Calculated properties

Ga2SeTe2 in #9, ε_biax = -1.5% in the (010) plane
functional: sX-LDA
calculated minimum direct energy gap: 1.582 eV
observed: unstrained Ga2SeTe2 (defect zincblende with ordered vacancy planes, F-43m): band gap 1.22 eV (optical transmission and reflectance)

FeNb2PtSn2 in #122, ε_biax = +3% in the (100) plane
functional: LDA
calculated minimum direct energy gap: 0.662 eV

tin disulfide (SnS2) in #58, fixed PbS2 cell
functional: PBEsol
calculated minimum direct energy gap: 0.394 eV
observed: unstrained SnS2 (P-3m1): smallest direct gap 2.88 eV (optical measurement)

elpasolite Cl6Cs2LuNa
functional: PBEsol
calculated minimum direct energy gap: 5.359 eV